DFT results

Q: What does DFT-PBE give for YScAl2O6 (P-3m1)?
A: The formation energy per atom is -3.21 eV per atom.

Q: What does DFT-r2SCAN give for AuCu4In3 (P-6m2)?
A: The formation energy per atom is 0.19 eV per atom.

Q: What does SevenNet-l3i5 (machine-learned potential) give for LiPt (Pm-3m)?
A: The formation energy per atom is -0.54 eV per atom.

Q: What does MACE-MPA-0 (machine-learned potential) give for In₄AlAs₅ (R3m)?
A: The formation energy per atom is -0.27 eV per atom.

Q: What does PET-OMat-S (machine-learned potential) give for ZrSn3S8 (R-3m)?
A: The formation energy per atom is -0.63 eV per atom.

Task: estimate the MACE-MPA-0 (machine-learned potential) result for Na₂TaNbO₆ (P4/mmm).
Answer: formation energy per atom -2.68 eV per atom

Q: What does DFT-PBE give for Sr₂RuSnO₆ (P4/mcc)?
A: The formation energy per atom is -2.09 eV per atom.

Q: What does PBE+D3(BJ) give for Pt₃TeSe₅ (P3m1)?
A: The formation energy per atom is -0.36 eV per atom.

Q: What does DFT-PBE give for IrCo6 (Cmcm) (remark: doubtful: it includes the strain energy of another functional's geometry)?
A: The formation energy per atom is 0.28 eV per atom.

Task: estimate the DFT (LDA) result for HfTiN₂ (C2/m) (remark: doubtful: it includes the strain energy of another functional's geometry).
Answer: formation energy per atom -2.15 eV per atom

Task: estimate the DFT-PBEsol result for Nb₃TiO₈ (P4̄3m).
Answer: formation energy per atom -2.67 eV per atom

Q: What does PET-MAD-S 1.6 (machine-learned potential) give for La2Ag4PbGa (R-3m)?
A: The formation energy per atom is -0.31 eV per atom.

Task: estimate the DFT-PBEsol result for InGa₄P₂As₃ (R3m).
Answer: formation energy per atom -0.30 eV per atom

Task: estimate the PBE+D3(BJ) result for Hf₄Se₃S₅ (Cm) (Cm site ordering, fraction of unlike pairs = 58%).
Answer: formation energy per atom -1.56 eV per atom

Task: estimate the PET-OMAD-S (machine-learned potential) result for Tl₂PbSe₃ (C2/m).
Answer: formation energy per atom -0.34 eV per atom

Q: What does rev-vdW-DF2 give for HfZrSnS6 (P3m1) (remark: doubtful: it includes the strain energy of another functional's geometry)?
A: The formation energy per atom is -1.35 eV per atom.

Q: What does PET-MAD-S 1.6 (machine-learned potential) give for AuAlI₄ (R3̄m) (remark: doubtful: it includes the strain energy of another functional's geometry)?
A: The formation energy per atom is -0.35 eV per atom.

Q: What does MACE-MPA-0 (machine-learned potential) give for Hf3SiGe2O12 (P2)?
A: The formation energy per atom is -2.81 eV per atom.

Q: What does DFT (LDA) give for CdHg₅Te₆ (C2)?
A: The formation energy per atom is -0.13 eV per atom.

Q: What does SevenNet-l3i5 (machine-learned potential) give for IrAgCd₄Al₂ (R3m)?
A: The formation energy per atom is -0.09 eV per atom.

Task: estimate the DFT-PBEsol result for CoPt₃Ge₄ (Pm) (remark: doubtful: it includes the strain energy of another functional's geometry).
Answer: formation energy per atom -0.46 eV per atom

Task: estimate the MACE-MPA-0 (machine-learned potential) result for Ag₂BiAsSnS₆ (P312).
Answer: formation energy per atom -0.15 eV per atom

Q: What does RPBE give for CaNb₂O₆ (R3) (remark: doubtful: it includes the strain energy of another functional's geometry)?
A: The formation energy per atom is -2.60 eV per atom.
In the lab, CaNb2O6 (Pbcn) shows a formation enthalpy of -2675.2 kJ/mol, or -3.0807 eV/atom (298 K).

Q: What does PBE+D3 give for SnS₂ (I4̄2d)?
A: The formation energy per atom is -0.35 eV per atom.
In experiments on SnS2 (P-3m1), the formation enthalpy is -167 kJ/mol (298 K).

Task: estimate the MACE-MPA-0 (machine-learned potential) result for TaMn₂ Laves phase.
Answer: formation energy per atom -0.29 eV per atom
In experiments on it, the formation enthalpy is -43.51 kJ/mol (C14 Laves, MgZn2-type, high-temperature direct synthesis calorimetry).

Q: What does DFT-PBE give for Au₃Ag₂ (P3̄m1) (remark: doubtful: it includes the strain energy of another functional's geometry)?
A: The formation energy per atom is 0.12 eV per atom.

Task: estimate the PET-MAD-S 1.6 (machine-learned potential) result for Ag₄AsH (R3̄m).
Answer: formation energy per atom 0.27 eV per atom

Q: What does PET-OMat-S (machine-learned potential) give for CoCuAl3 (P3m1)?
A: The formation energy per atom is -0.39 eV per atom.

Q: What does DFT (LDA) give for SnBi₂S₆ (R3) (remark: doubtful: it includes the strain energy of another functional's geometry)?
A: The formation energy per atom is -0.23 eV per atom.

Task: estimate the DFT-PBEsol result for HgIn₂S₄ (P4̄2m) (remark: doubtful: it includes the strain energy of another functional's geometry).
Answer: formation energy per atom -0.48 eV per atom

Q: What does PET-OMAD-S (machine-learned potential) give for SnCdSeTe (P4/mmm)?
A: The formation energy per atom is -0.33 eV per atom.

Q: What does DFT-PBE give for AlInN₂ (Pm) (Pm site ordering, fraction of unlike pairs = 44%) (remark: doubtful: it includes the strain energy of another functional's geometry)?
A: The formation energy per atom is -0.25 eV per atom.